| crystal | space group | system | theory | remark | result | lab value |
|---|---|---|---|---|---|---|
| CaInAlF6 | P312 | neutral H interstitial, 27-atom cell | DFT-PBEsol | - | total magnetic moment per cell 1 Bohr magnetons; largest on-site spin moment 0.223 Bohr magnetons | - |
| rock-salt TiN | Fm-3m | - | MN15-L | - | mean density of states in a window of roughly ±0.4 eV centred on E_F 0.367 states/eV per atom | - |
| InSb2O4Br | P4/mmm, tetragonal | - | DFT-HSE06 | - | computed widest band gap in the vicinity of the Fermi level 1.852 eV; computed electronic gap between occupied and empty levels 1.852 eV | - |
| PdNi7 | R-3m | (11-20) surface, 6.3 Å film | DFT-PBEsol | - | surface energy γ 2.4 J/m2 | - |
| MgCdTe2 | C2/m, monoclinic | - | DFT-r2SCAN | - | cell volume per atom 27 Å^3/atom | - |
| Hf2TiS5Se | - | neutral antisite Se on the S sublattice (site 2 of 5) in a sheet, 27-atom cell, μ_i = μ_i(pure element) | DFT-r2SCAN | - | defect formation enthalpy ΔH_f 0.4 eV | - |
| Co5Cu2 | Immm | (100) surface, 6.2 Å film | AM05 | doubtful: it includes the strain energy of another functional's geometry | surface energy γ 2.8 J/m2 | - |
| TaVO5 | P4/n | (100) surface, 10.2 Å film | DFT-PBEsol | - | mean nearest-neighbour distance 1.739 Å; slab thickness between the outermost nuclei 9.393 Å; minimum distance between any two atoms 1.577 Å | - |
| (100)-oriented BaZnAlSi2 surface | I-4m2, tetragonal | slab thickness = 8.9 Å | HSEsol | - | work function 3.5 eV | - |
| AlSb (aluminium antimonide) | P42/mnm, tetragonal | (100) surface plane, slab thickness = 11.2 Å | DFT-r2SCAN | - | E_vac − E_VBM 5.2 eV | AlSb (phase not stated): ionisation energy = 5.22 eV (photothreshold) |
| (11-20)-oriented Rb2LiAlF6 surface | P-3m1, trigonal | slab thickness = 11.7 Å | DFT-PBEsol | - | EA 1.5 eV | - |
| Ru3Cu2Al5 | P2/m, monoclinic | - | DFT-r2SCAN | - | cell volume per atom 13 Å^3/atom | - |
| γ-H4NBr | - | - | rev-vdW-DF2 | - | cell volume per atom 11 Å^3/atom | volume = 11.70 Å³/atom (diffraction) |
| AlB2-type HfB2 | P6/mmm | Mo substituting for Hf, 1 in 8 | DFT-r2SCAN | - | substitution energy E_sub 2.4 eV | - |
| CaZr3N4 | P63/mmc | neutral Ca vacancy, 48-atom cell | DFT-r2SCAN | - | mean density of states in a window of roughly ±0.4 eV centred on E_F 0.213 states/eV per atom | - |
| TaWSe3Te | P3m1, trigonal | neutral antisite Se on the Ta sublattice (next to 6 Se), 36-atom simulation cell | r2SCAN+rVV10 | doubtful: the cells may differ in a second way, such as a distortion that only some of them made, so their differences needn't come from the stated change | mean density of states in a window of roughly ±0.4 eV centred on E_F 0.220 states/eV per atom | - |